Measurements on bulk ZnO (phase not stated) find a band gap of 3.2 eV (near room temperature). Within HSE, the (001) face of orthorhombic zinc(II) oxide in Pnma, no. 62 (13.0 Å thick film) is found to have a theoretical Eg of 2.5 eV.
The (010) surface of Cs2TiF4Cl2 in C2/m (13.7 Å film) was studied in HISS+SOC, where its theoretical Eg equals 5.5 eV.
Within sX-LDA, the (100) face of monoclinic Ga2In2S5Se in C2, no. 5 (18.6 Å thick film) (remark: doubtful: the cells may differ in a second way, such as a distortion that only some of them made, so their differences needn't come from the stated change) is found to have a theoretical Eg of 1.5 eV.
Within r²SCAN+rVV10, the (010) surface of MgY3Pd2CuAl2 in Amm2 (12.3 Å film) is found to have a theoretical Eg of 0.0 eV.
trigonal WMnBaO6 in P312, no. 149 was studied in PBEsol+DMFT, where its theoretical Eg equals 2.4 eV.
Within r²SCAN, the (100) face of tetragonal SnPb4Se2Te3 in I4mm, no. 107 (6.7 Å thick film) is found to have a theoretical Eg of 0.3 eV.
Within r²SCAN, a (110) film of Al3Sc2La (thickness ≈ 12 Å, indices referred to the ordered cell, Zn substituted for the outermost Al) is found to have a theoretical Eg of 0.0 eV.
In experiments on bulk LiO (P63/mmc), the optical gap is 3.0 eV (powder, 295 K, UV/Vis diffuse reflectance). Within HSE, the (001) surface of LiO in Pnma (12.3 Å film) is found to have a theoretical Eg of 4.0 eV.
Within HSE, the (110) face of cubic GaCuZr in F-43m, no. 216 (12.5 Å thick film) is found to have a theoretical Eg of 0.0 eV.
The (100) face of tetragonal Zr2Ge in I4/mmm, no. 139 (5.8 Å thick film) was studied in HSE, where its theoretical Eg equals 0.0 eV.
As measured, bulk PtSc (CsCl type, Pm-3m) has a band gap of 0 eV (a metal, no gap). Within HSE, the (110) face of CsCl-type PtSc (6.9 Å thick film) is found to have a theoretical Eg of 0.0 eV.
tetragonal Cd3SnSe4 in I-42m, no. 121 was studied in HLE16, where its theoretical Eg equals 1.7 eV.
Within GGA-PBEsol, the (010) surface of KLiBr2 in Cmcm (14.5 Å film) is found to have a theoretical Eg of 4.1 eV.
Within HSE12s, orthorhombic Cr3Mn2Ta in Amm2, no. 38 is found to have a theoretical Eg of 0.0 eV.
Within HSEsol, monoclinic Nb2PtS4Se2 in C2/m, no. 12 is found to have a theoretical Eg of 0.0 eV.
Within HSE, the (11-20) face of trigonal PtIrBaO6 in P312, no. 149 (7.9 Å thick film) is found to have a theoretical Eg of 1.5 eV.
Within GGA-PBEsol, monoclinic Ni8Co4Mn in C2/m, no. 12 is found to have a theoretical Eg of 0.0 eV.
Within TASK, the (101) surface of Mg5Au3 in I4/mcm (11.9 Å film) is found to have a theoretical Eg of 0.0 eV.
Within HSE03, monoclinic Al7Mg2Ca3 in C2/m, no. 12 is found to have a theoretical Eg of 0.0 eV.
Within revM06, ZnCd2Hg2Se2Te3 in Cm is found to have a theoretical Eg of 2.0 eV.
Within HSEsol, the (110) face of tetragonal GaCoMn in I4mm, no. 107 (8.3 Å thick film) is found to have a theoretical Eg of 0.0 eV.
Within HSE, the (10-10) face of hexagonal PbCuY in P63mc, no. 186 (15.8 Å thick film) is found to have a theoretical Eg of 0.0 eV.
Within HSE, a (100) film of AlZn2Mg2 (thickness ≈ 13 Å, indices referred to the ordered cell, Ca substituted for the outermost Mg) is found to have a theoretical Eg of 0.0 eV.
Within LDA, the (001) face of cubic PtPS in P213, no. 198 (8.7 Å thick film) is found to have a theoretical Eg of 0.0 eV.
The (11-20) surface of HfAuAl in P-6m2 (6.6 Å film) was studied in r²SCAN, where its theoretical Eg equals 0.0 eV.
The (10-10) face of rhombohedral AcOH in R-3m, no. 166 (3.6 Å thick film) was studied in HSE, where its theoretical Eg equals 3.9 eV.
Within HSE, the (11-20) surface of Co3AgCu2 in P3m1 (3.8 Å film) is found to have a theoretical Eg of 0.0 eV.
Within HISS, orthorhombic AlGaRhRuTa2 in Amm2, no. 38 is found to have a theoretical Eg of 0.0 eV.
NiCo4 in I4/mmm was studied in PBEsol+DMFT, where its theoretical Eg equals 0.0 eV.
Within HISS+SOC, the (100) surface of Zn3SSe2 in I-4m2 (5.9 Å film) is found to have a theoretical Eg of 3.4 eV.
orthorhombic WTiGe4 in F222, no. 22 was studied in r²SCAN, where its theoretical Eg equals 0.0 eV.
Within HSE, tetragonal Hg2CdPbSe4 in I-42m, no. 121 is found to have a theoretical Eg of 1.2 eV.